Simulation summary

Compound & Space group & Case & expt. & Theory & Remark & Result \\
\hline
MgZn$_2$As$_2$ & I4$_1$/acd & temperature: 300 & - & r2SCAN+rVV10 & - & r2SCAN Boltzmann-transport lattice thermal conductivity κ$_l$ along the best-conducting direction at room temperature 1.79 W/m-K; isotopically pure average lattice thermal conductivity at room temperature (r2SCAN, BTE) 1.70 W/m-K; four-phonon scattering rate of heat-carrying phonons normalized to their total rate at room temperature (Boltzmann equation, r2SCAN functional) 8.5 %; Λ$_{50}$ at room temperature (phonon BTE, r2SCAN) 67.7 nm; lattice thermal conductivity along the a axis at room temperature from the Boltzmann transport equation with r2SCAN 1.79 W/m-K; component of the lattice thermal conductivity tensor along b at room temperature (DFT-r2SCAN, BTE) 1.79 W/m-K \\
ZnGaPS & R3m & temperature: 300, grain: 20 & - & r²SCAN & - & r2SCAN Boltzmann-transport lattice thermal conductivity κ$_l$ along the best-conducting direction at room temperature 26.49 W/m-K; isotopically pure average lattice thermal conductivity at room temperature (r2SCAN, BTE) 25.56 W/m-K; four-phonon scattering rate of heat-carrying phonons normalized to their total rate at room temperature (Boltzmann equation, r2SCAN functional) 12.4 %; Λ$_{50}$ at room temperature (phonon BTE, r2SCAN) 319.9 nm; lattice thermal conductivity along the a axis at room temperature from the Boltzmann transport equation with r2SCAN 26.49 W/m-K; component of the lattice thermal conductivity tensor along b at room temperature (DFT-r2SCAN, BTE) 26.49 W/m-K \\
AgGa$_3$Sb$_2$Te$_2$ & P$\bar{4}$m2 & temperature: 300 & - & r2SCAN+rVV10 & - & r2SCAN Boltzmann-transport lattice thermal conductivity κ$_l$ along the best-conducting direction at room temperature 3.72 W/m-K; isotopically pure average lattice thermal conductivity at room temperature (r2SCAN, BTE) 2.98 W/m-K; four-phonon scattering rate of heat-carrying phonons normalized to their total rate at room temperature (Boltzmann equation, r2SCAN functional) 26.6 %; Λ$_{50}$ at room temperature (phonon BTE, r2SCAN) 19.9 nm; lattice thermal conductivity along the a axis at room temperature from the Boltzmann transport equation with r2SCAN 3.72 W/m-K; component of the lattice thermal conductivity tensor along b at room temperature (DFT-r2SCAN, BTE) 3.72 W/m-K \\
MgZnS$_2$ & P$\bar{4}$m2 & temperature: 300 & - & r²SCAN & - & r2SCAN Boltzmann-transport lattice thermal conductivity κ$_l$ along the best-conducting direction at room temperature 18.83 W/m-K; isotopically pure average lattice thermal conductivity at room temperature (r2SCAN, BTE) 18.53 W/m-K; four-phonon scattering rate of heat-carrying phonons normalized to their total rate at room temperature (Boltzmann equation, r2SCAN functional) 9.2 %; Λ$_{50}$ at room temperature (phonon BTE, r2SCAN) 98.6 nm; lattice thermal conductivity along the a axis at room temperature from the Boltzmann transport equation with r2SCAN 18.83 W/m-K; component of the lattice thermal conductivity tensor along b at room temperature (DFT-r2SCAN, BTE) 18.83 W/m-K \\
ZnGa2GeN4 & I-4 & temperature: 300, grain: 20 & - & r²SCAN & - & r2SCAN Boltzmann-transport lattice thermal conductivity κ$_l$ along the best-conducting direction at room temperature 87.98 W/m-K; isotopically pure average lattice thermal conductivity at room temperature (r2SCAN, BTE) 98.04 W/m-K; four-phonon scattering rate of heat-carrying phonons normalized to their total rate at room temperature (Boltzmann equation, r2SCAN functional) 3.3 %; Λ$_{50}$ at room temperature (phonon BTE, r2SCAN) 374.3 nm; lattice thermal conductivity along the a axis at room temperature from the Boltzmann transport equation with r2SCAN 87.98 W/m-K; component of the lattice thermal conductivity tensor along b at room temperature (DFT-r2SCAN, BTE) 87.98 W/m-K \\
LiAuGa$_2$Te$_4$ & I$\bar{4}$ & - & - & r2SCAN+rVV10 & - & r2SCAN Boltzmann-transport lattice thermal conductivity κ$_l$ along the best-conducting direction at room temperature 0.72 W/m-K \\
CuHgZnInTe$_4$ & I$\bar{4}$ & temperature: 300 & - & r²SCAN & - & r2SCAN Boltzmann-transport lattice thermal conductivity κ$_l$ along the best-conducting direction at room temperature 2.55 W/m-K; isotopically pure average lattice thermal conductivity at room temperature (r2SCAN, BTE) 2.46 W/m-K; four-phonon scattering rate of heat-carrying phonons normalized to their total rate at room temperature (Boltzmann equation, r2SCAN functional) 21.5 %; Λ$_{50}$ at room temperature (phonon BTE, r2SCAN) 102.3 nm; lattice thermal conductivity along the a axis at room temperature from the Boltzmann transport equation with r2SCAN 2.55 W/m-K; component of the lattice thermal conductivity tensor along b at room temperature (DFT-r2SCAN, BTE) 2.55 W/m-K \\
Mg$_2$Sn(CN$_2$)N$_2$ & P$\bar{3}$m1 & temperature: 300 & - & r²SCAN & - & r2SCAN Boltzmann-transport lattice thermal conductivity κ$_l$ along the best-conducting direction at room temperature 14.64 W/m-K; isotopically pure average lattice thermal conductivity at room temperature (r2SCAN, BTE) 12.86 W/m-K; four-phonon scattering rate of heat-carrying phonons normalized to their total rate at room temperature (Boltzmann equation, r2SCAN functional) 11.9 %; Λ$_{50}$ at room temperature (phonon BTE, r2SCAN) 18.1 nm; lattice thermal conductivity along the a axis at room temperature from the Boltzmann transport equation with r2SCAN 14.64 W/m-K; component of the lattice thermal conductivity tensor along b at room temperature (DFT-r2SCAN, BTE) 14.64 W/m-K \\
CdBe$_4$Se$_5$ & I$\bar{4}$m2 & temperature: 300 & - & r2SCAN+rVV10 & - & r2SCAN Boltzmann-transport lattice thermal conductivity κ$_l$ along the best-conducting direction at room temperature 17.34 W/m-K; isotopically pure average lattice thermal conductivity at room temperature (r2SCAN, BTE) 15.14 W/m-K; four-phonon scattering rate of heat-carrying phonons normalized to their total rate at room temperature (Boltzmann equation, r2SCAN functional) 10.9 %; Λ$_{50}$ at room temperature (phonon BTE, r2SCAN) 43.8 nm; lattice thermal conductivity along the a axis at room temperature from the Boltzmann transport equation with r2SCAN 17.34 W/m-K; component of the lattice thermal conductivity tensor along b at room temperature (DFT-r2SCAN, BTE) 17.34 W/m-K \\
CuAuWTe$_4$ & Ama2 & - & - & r2SCAN+rVV10 & - & r2SCAN Boltzmann-transport lattice thermal conductivity κ$_l$ along the best-conducting direction at room temperature 2.55 W/m-K \\
Be$_4$SeO$_7$ & F$\bar{4}$3m & temperature: 300 & - & r²SCAN & - & r2SCAN Boltzmann-transport lattice thermal conductivity κ$_l$ along the best-conducting direction at room temperature 50.37 W/m-K; isotopically pure average lattice thermal conductivity at room temperature (r2SCAN, BTE) 51.64 W/m-K; four-phonon scattering rate of heat-carrying phonons normalized to their total rate at room temperature (Boltzmann equation, r2SCAN functional) 5.1 %; Λ$_{50}$ at room temperature (phonon BTE, r2SCAN) 109.0 nm; lattice thermal conductivity along the a axis at room temperature from the Boltzmann transport equation with r2SCAN 50.37 W/m-K; component of the lattice thermal conductivity tensor along b at room temperature (DFT-r2SCAN, BTE) 50.37 W/m-K \\
TiPdPb & F$\bar{4}$3m & temperature: 300 & - & r²SCAN & - & r2SCAN Boltzmann-transport lattice thermal conductivity κ$_l$ along the best-conducting direction at room temperature 9.08 W/m-K; isotopically pure average lattice thermal conductivity at room temperature (r2SCAN, BTE) 9.24 W/m-K; four-phonon scattering rate of heat-carrying phonons normalized to their total rate at room temperature (Boltzmann equation, r2SCAN functional) 10.0 %; Λ$_{50}$ at room temperature (phonon BTE, r2SCAN) 131.6 nm; lattice thermal conductivity along the a axis at room temperature from the Boltzmann transport equation with r2SCAN 9.08 W/m-K; component of the lattice thermal conductivity tensor along b at room temperature (DFT-r2SCAN, BTE) 9.08 W/m-K \\
Ge$_2$Se & Cmmm & temperature: 300 & - & r²SCAN & without scattering by electrons & r2SCAN Boltzmann-transport lattice thermal conductivity κ$_l$ along the best-conducting direction at room temperature 13.46 W/m-K; isotopically pure average lattice thermal conductivity at room temperature (r2SCAN, BTE) 8.35 W/m-K; lattice thermal conductivity along the a axis at room temperature from the Boltzmann transport equation with r2SCAN 4.23 W/m-K; component of the lattice thermal conductivity tensor along b at room temperature (DFT-r2SCAN, BTE) 13.46 W/m-K; lattice thermal conductivity along [001] at room temperature obtained by solving the BTE with r2SCAN force constants 5.79 W/m-K \\
Ge9O3N10 & P63 & - & - & r²SCAN & - & r2SCAN Boltzmann-transport lattice thermal conductivity κ$_l$ along the best-conducting direction at room temperature 42.93 W/m-K \\
ZnPtO$_2$ & P$\bar{4}$m2 & temperature: 300 & - & r²SCAN & without scattering by electrons & r2SCAN Boltzmann-transport lattice thermal conductivity κ$_l$ along the best-conducting direction at room temperature 36.65 W/m-K; isotopically pure average lattice thermal conductivity at room temperature (r2SCAN, BTE) 30.55 W/m-K; lattice thermal conductivity along the a axis at room temperature from the Boltzmann transport equation with r2SCAN 36.65 W/m-K; component of the lattice thermal conductivity tensor along b at room temperature (DFT-r2SCAN, BTE) 36.65 W/m-K; lattice thermal conductivity along [001] at room temperature obtained by solving the BTE with r2SCAN force constants 14.27 W/m-K \\
NaTaO$_2$ & P2$_1$/m & - & - & r²SCAN & - & r2SCAN Boltzmann-transport lattice thermal conductivity κ$_l$ along the best-conducting direction at room temperature 27.97 W/m-K \\
Ba8AgP5 & P2221 & temperature: 300 & - & r2SCAN+rVV10 & - & r2SCAN Boltzmann-transport lattice thermal conductivity κ$_l$ along the best-conducting direction at room temperature 0.98 W/m-K; isotopically pure average lattice thermal conductivity at room temperature (r2SCAN, BTE) 0.97 W/m-K; four-phonon scattering rate of heat-carrying phonons normalized to their total rate at room temperature (Boltzmann equation, r2SCAN functional) 8.0 %; Λ$_{50}$ at room temperature (phonon BTE, r2SCAN) 24.5 nm; lattice thermal conductivity along the a axis at room temperature from the Boltzmann transport equation with r2SCAN 0.92 W/m-K; component of the lattice thermal conductivity tensor along b at room temperature (DFT-r2SCAN, BTE) 0.98 W/m-K \\
Al6TeO12 & P-1 & - & - & r²SCAN & - & r2SCAN Boltzmann-transport lattice thermal conductivity κ$_l$ along the best-conducting direction at room temperature 21.16 W/m-K \\
Sb2Te3 & C2/m & temperature: 300 & Sb2Te3 (R-3m): thermal conductivity 4 W/(m K) (in the basal plane, bulk, approximate) & r2SCAN+rVV10 & - & r2SCAN Boltzmann-transport lattice thermal conductivity κ$_l$ along the best-conducting direction at room temperature 1.90 W/m-K; isotopically pure average lattice thermal conductivity at room temperature (r2SCAN, BTE) 1.21 W/m-K; four-phonon scattering rate of heat-carrying phonons normalized to their total rate at room temperature (Boltzmann equation, r2SCAN functional) 8.3 %; Λ$_{50}$ at room temperature (phonon BTE, r2SCAN) 18.7 nm; lattice thermal conductivity along the a axis at room temperature from the Boltzmann transport equation with r2SCAN 0.66 W/m-K; component of the lattice thermal conductivity tensor along b at room temperature (DFT-r2SCAN, BTE) 1.90 W/m-K \\
Al$_2$Si$_5$C$_5$N$_2$ & R3m & temperature: 300, grain: 20 & - & r²SCAN & - & r2SCAN Boltzmann-transport lattice thermal conductivity κ$_l$ along the best-conducting direction at room temperature 274.90 W/m-K; isotopically pure average lattice thermal conductivity at room temperature (r2SCAN, BTE) 262.02 W/m-K; four-phonon scattering rate of heat-carrying phonons normalized to their total rate at room temperature (Boltzmann equation, r2SCAN functional) 1.4 %; Λ$_{50}$ at room temperature (phonon BTE, r2SCAN) 220.9 nm; lattice thermal conductivity along the a axis at room temperature from the Boltzmann transport equation with r2SCAN 274.90 W/m-K; component of the lattice thermal conductivity tensor along b at room temperature (DFT-r2SCAN, BTE) 274.90 W/m-K \\
yttrium scandate & Ibca & - & - & r²SCAN & - & r2SCAN Boltzmann-transport lattice thermal conductivity κ$_l$ along the best-conducting direction at room temperature 7.70 W/m-K \\
phenakite (beryllium silicate) & - & temperature: 300 & - & r²SCAN & - & r2SCAN Boltzmann-transport lattice thermal conductivity κ$_l$ along the best-conducting direction at room temperature 85.03 W/m-K; isotopically pure average lattice thermal conductivity at room temperature (r2SCAN, BTE) 63.63 W/m-K; four-phonon scattering rate of heat-carrying phonons normalized to their total rate at room temperature (Boltzmann equation, r2SCAN functional) 2.5 %; Λ$_{50}$ at room temperature (phonon BTE, r2SCAN) 171.9 nm; lattice thermal conductivity along the a axis at room temperature from the Boltzmann transport equation with r2SCAN 52.11 W/m-K; component of the lattice thermal conductivity tensor along b at room temperature (DFT-r2SCAN, BTE) 52.11 W/m-K \\
Lu2O3 & R-3c & temperature: 300 & Lu2O3 (Ia-3): thermal conductivity 12.5 W/(m K) (295 K) & r²SCAN & - & r2SCAN Boltzmann-transport lattice thermal conductivity κ$_l$ along the best-conducting direction at room temperature 15.82 W/m-K; isotopically pure average lattice thermal conductivity at room temperature (r2SCAN, BTE) 15.63 W/m-K; four-phonon scattering rate of heat-carrying phonons normalized to their total rate at room temperature (Boltzmann equation, r2SCAN functional) 4.0 %; Λ$_{50}$ at room temperature (phonon BTE, r2SCAN) 160.4 nm; lattice thermal conductivity along the a axis at room temperature from the Boltzmann transport equation with r2SCAN 15.82 W/m-K; component of the lattice thermal conductivity tensor along b at room temperature (DFT-r2SCAN, BTE) 15.82 W/m-K \\
YTa$_3$O$_6$ & P6$_3$/mcm & temperature: 300 & - & r²SCAN & - & r2SCAN Boltzmann-transport lattice thermal conductivity κ$_l$ along the best-conducting direction at room temperature 38.88 W/m-K; isotopically pure average lattice thermal conductivity at room temperature (r2SCAN, BTE) 29.25 W/m-K; four-phonon scattering rate of heat-carrying phonons normalized to their total rate at room temperature (Boltzmann equation, r2SCAN functional) 4.6 %; Λ$_{50}$ at room temperature (phonon BTE, r2SCAN) 79.1 nm; lattice thermal conductivity along the a axis at room temperature from the Boltzmann transport equation with r2SCAN 38.88 W/m-K; component of the lattice thermal conductivity tensor along b at room temperature (DFT-r2SCAN, BTE) 38.88 W/m-K \\